Within r2SCAN+D4, CHN₂Se₂ in P2₁/m is found to have a volume of 16 Å³ per atom.
Li6CoO4 in P42/nmc was studied in r²SCAN, where its volume equals 9 Å³ per atom.
Within r2SCAN+rVV10, CrRhO3 in R3c is found to have a volume of 10 Å³ per atom.
TaTiCrO₆ in Cm was studied in r²SCAN, where its volume equals 11 Å³ per atom.
Within PBE, Pt₂ZrSc in Fm3̄m is found to have a volume of 18 Å³ per atom.
Within PBE, CsAuS in Cmcm is found to have a volume of 36 Å³ per atom.
Na2ZrCl6 in Pnnm was studied in r²SCAN, where its volume equals 26 Å³ per atom.
Within r²SCAN, Be5AlC3 in R-3m is found to have a volume of 8 Å³ per atom.
Within r²SCAN, CoScSi₃ in Cmmm is found to have a volume of 15 Å³ per atom.
Within r2SCAN+D4, S₃I in C2/m is found to have a volume of 32 Å³ per atom.
Within r2SCAN+rVV10, Ni3UO6 in R-3 is found to have a volume of 11 Å³ per atom.
Within HSEsol, CsTaBr6 in C2/c is found to have a volume of 34 Å³ per atom.
Within r²SCAN, Ni₃NaO₆ in C2/m is found to have a volume of 12 Å³ per atom.
Mg3O(BO3)Br in R3m was studied in PBE, where its volume equals 18 Å³ per atom.
Within r2SCAN+U, FeK₂IO₆ in R3̄m is found to have a volume of 13 Å³ per atom.
MoCuK₂F₆ in Fm3̄m was studied in r²SCAN, where its volume equals 15 Å³ per atom.
SnTl₄Te₃ in R3̄m was studied in r2SCAN+rVV10, where its volume equals 34 Å³ per atom. Measurements on SnTl4Te3 (I4/mcm) find a volume of 31.84 Å³/atom (diffraction).
Pa₂MnO₆ in P3̄m1 was studied in r2SCAN+U, where its volume equals 13 Å³ per atom.
Ir2S3 in Pbcn was studied in r2SCAN+rVV10, where its volume equals 16 Å³ per atom.
Rb2AlTi2BO8 in P3 was studied in r²SCAN, where its volume equals 16 Å³ per atom.
HgBa₂O in Cmme was studied in PBE, where its volume equals 37 Å³ per atom.
TaNbS in P4/nmm was studied in optB86b-vdW, where its volume equals 17 Å³ per atom.
V₂CO in R3̄m was studied in r²SCAN, where its volume equals 9 Å³ per atom.
Within r²SCAN, LiReF8 in P4/nnc is found to have a volume of 12 Å³ per atom.